{"compound": "ScIrZn2", "space_group": "No. 139", "method": "optB86b-vdW", "density of states within about 0.2 eV of the Fermi level [states/eV per atom]": 0.347, "mean Fermi velocity [10⁵ m/s]": 6.617}
{"compound": "ordered TiPtGe0.75Si0.25", "space_group": "No. 25", "method": "GGA-PBEsol", "remark": "without LO-TO splitting", "top optical phonon [cm-1]": 338}
{"compound": "TiCuB", "space_group": "No. 63", "system": "(001)-plane biaxial strain: -0.75%", "method": "r²SCAN", "lattice constant a [Å]": 3.228, "lattice constant b [Å]": 13.14, "lattice constant c [Å]": 3.020, "density [g/cm³]": 6.338, "mean distance to the nearest neighbour [Å]": 2.107, "shortest distance from B to its first shell of neighbours [Å]": 1.756}
{"compound": "ordered Ba0.5Sr0.5HfO3", "space_group": "No. 146", "method": "HSE", "calculated smallest direct gap [eV]": 6.133}
{"compound": "MgCd4Se5", "space_group": "I-4m2", "method": "r²SCAN", "volume [Å³/atom]": 28.3}
{"compound": "InGa5Sb6", "space_group": "R3", "system": "+1% biaxial strain in the (0001) plane", "method": "PET-OMAD-S (machine-learned potential)", "lowest optical phonon at the zone centre (negative if imaginary) [cm⁻¹]": 37.03}
{"compound": "ordered Sc0.5In0.25Ga0.25N", "space_group": "No. 65", "method": "BLYP", "calculated band gap [eV]": 0.42}
{"compound": "CaGeF6", "space_group": "No. 225", "method": "GGA-PBEsol", "shear modulus (Hill average) [GPa]": 26.05, "Young's modulus (Hill average) [GPa]": 68.68, "energy relative to the R-3 structure [meV/atom]": 2.47, "Poisson's ratio (Hill average)": 0.318}
{"compound": "ordered Ga0.5Al0.5As0.75Sb0.25", "space_group": "No. 5", "method": "LDA", "energy of formation [eV/atom]": -0.34}
{"compound": "PdCu4In", "space_group": "No. 216", "method": "GGA-PBEsol", "remark": "without LO-TO splitting", "top optical phonon [cm-1]": 344}
{"compound": "Y2BiSbO8", "space_group": "Cmmm", "method": "mBJ", "hole mass (harmonic mean over directions) [m_e]": 2.850}
{"compound": "Rb2AgZrOF5", "space_group": "I4mm", "method": "sX-LDA", "calculated smallest direct gap [eV]": 5.425}
{"compound": "Ti2Ni", "space_group": "No. 139", "method": "GGA-PBEsol", "energy of formation [eV/atom]": -0.31, "experiment": "Ti2Ni (Fd-3m): formation enthalpy = -80.4 kJ/mol, or -0.27776 eV/atom (298 K)"}
{"compound": "Mg2Ge2As3P", "space_group": "C2", "method": "DD-RSH-CAM", "calculated band gap [eV]": 1.78}
{"compound": "LaYSe3", "space_group": "No. 62", "method": "GGA-PBEsol", "lowest optical phonon at the zone centre (negative if imaginary) [cm⁻¹]": 24.87, "mean electronic relative permittivity": 8.440, "long-wavelength refractive index (mean over directions)": 2.905}
{"compound": "LuBiO3", "space_group": "No. 148", "system": "P = 4 GPa", "method": "HSE", "calculated band gap [eV]": 3.62}
{"compound": "YSc3S4", "space_group": "No. 221", "method": "HSE", "remark": "doubtful: it includes the strain energy of another functional's geometry", "energy of formation [eV/atom]": -2.02}
{"compound": "Al5AsSb4", "space_group": "I-4", "method": "GGA-PBEsol", "calculated band gap [eV]": 1.14}
{"compound": "Be2Zn3S4Se", "space_group": "No. 119", "method": "GGA-PBEsol", "energy of formation [eV/atom]": -0.86}
{"compound": "GaGeSb", "space_group": "P-3m1", "method": "GGA-PBEsol", "lowest optical phonon at the zone centre (negative if imaginary) [cm⁻¹]": 39.69}
{"compound": "SrSnP", "space_group": "No. 129", "method": "r²SCAN", "phonon-limited resistivity at 300 K [μΩ cm]": 48.4}
{"compound": "ZrAg5", "space_group": "No. 123", "method": "r²SCAN", "energy of formation [eV/atom]": 0.00}
{"compound": "ordered Cd0.2Zn0.8Se0.4Te0.6", "space_group": "No. 160", "method": "PET-OMat-S (machine-learned potential)", "energy of formation [eV/atom]": -0.52}
{"compound": "Ta2NbHfN4", "space_group": "No. 25", "method": "GGA-PBEsol", "bulk modulus [GPa]": 323}
{"compound": "PtPdNi4", "space_group": "No. 216", "method": "vdW-DF-cx", "volume [Å³/atom]": 12.0}
{"compound": "Ti3Al5", "space_group": "No. 65", "method": "GAM", "density of states within about 0.2 eV of the Fermi level [states/eV per atom]": 0.686}
{"compound": "ordered CaS0.25Se0.75", "space_group": "No. 123", "method": "GGA-PBEsol", "remark": "without LO-TO splitting", "top optical phonon [cm-1]": 261}
{"compound": "Al4NAs2P", "space_group": "No. 160", "method": "HSE", "calculated band gap [eV]": 0.43}
{"compound": "hexagonal GaTe", "space_group": "No. 194", "system": "[1-100] axis strained by +2.4%, remaining dimensions unchanged", "method": "HSE06+D3", "calculated band gap [eV]": 0.93, "experiment": "GaTe (P63/mmc): smallest direct gap = 1.45 eV (film, optical transmission)"}
{"compound": "Sr2CAs2ClBr", "space_group": "No. 8", "system": "[010] axis strained by -1.5%, remaining dimensions unchanged", "method": "r²SCAN", "lowest optical phonon at the zone centre (negative if imaginary) [cm⁻¹]": 38.82}
{"compound": "Ga3NPSb", "space_group": "No. 156", "system": "[0001]–[11-20] shear strain: +1.5%", "method": "PET-OMat-S (machine-learned potential)", "lowest optical phonon at the zone centre (negative if imaginary) [cm⁻¹]": 44.66}
{"compound": "KAuI2", "space_group": "C2/m", "system": "on the lattice of TlAuI2", "method": "r²SCAN", "lowest optical phonon at the zone centre (negative if imaginary) [cm⁻¹]": 41.19, "mean electronic relative permittivity": 3.474, "long-wavelength refractive index (mean over directions)": 1.864}